Calculated properties

CsI [P6_3/mmc], at 1 GPa | DFT (PBE) | lattice constant a 5.216 Å | lattice constant c 9.351 Å | density 3.916 g/cm³ | mean distance to the nearest neighbour 3.812 Å | mean distance from the Cs site to its 6 nearest neighbours 3.812 Å [experiment: CsI (cubic, Pm-3m) at ambient pressure: density = 4.51 g/cm³ (298 K)]
Hg6Si2O7 [C2/m], +0.5% uniaxial strain along [010] | DFT (PBE) | electron effective mass 0.46 m_e
ScPdZn [Cmcm] | AM05 | density of states within about 0.2 eV of the Fermi level 0.595 states/eV per atom
Sn6S5Se [Amm2], -1% biaxial strain in the (001) plane | DFT-LDA | volume 22.7 Å³/atom
willemite-II Si3N4, uniaxial strain ∥ [111]: +1.5%, transverse dimensions constant | HSE06@PBE | theoretical band gap 5.47 eV [experiment: unstrained Si3N4 (amorphous): band gap = 5.0 eV (approximate value)]
Sc2Ge2O5 [P-3m1] | rVV10 (remark: without LO-TO splitting) | highest zone-center phonon 517 cm-1
rutile-type ZnF2, ε_biax = +1.6% in the (001) plane | DFT (PBE) | energy relative to the unstrained cell 1.756 meV/atom | mean in-plane stress, positive in tension 1.812 GPa
cubic BaZrO3 [Pm-3m], +1.6% uniaxial strain along [111] | PET-OMAD-S (machine-learned potential) | volume 14.7 Å³/atom [experiment: unstrained BaZrO3 (Pm-3m): volume = 14.73 Å³/atom (diffraction)]
sphalerite ZnTe | PBE+D3(BJ) | energy relative to the wurtzite structure -7.25 meV/atom
PbBi [P-6m2] | DFT-LDA | volume 29.3 Å³/atom
TiTaMoSi6 [P2] | r2SCAN meta-GGA | formation energy -0.47 eV/atom
Ti2SbAsTe5 [P3m1] | rev-vdW-DF2 | density 6.446 g/cm³ | mean distance to the nearest neighbour 2.836 Å | lattice constant a 3.872 Å | lattice constant c 18.46 Å | mean distance from the Ti site to its 6 nearest neighbours 2.792 Å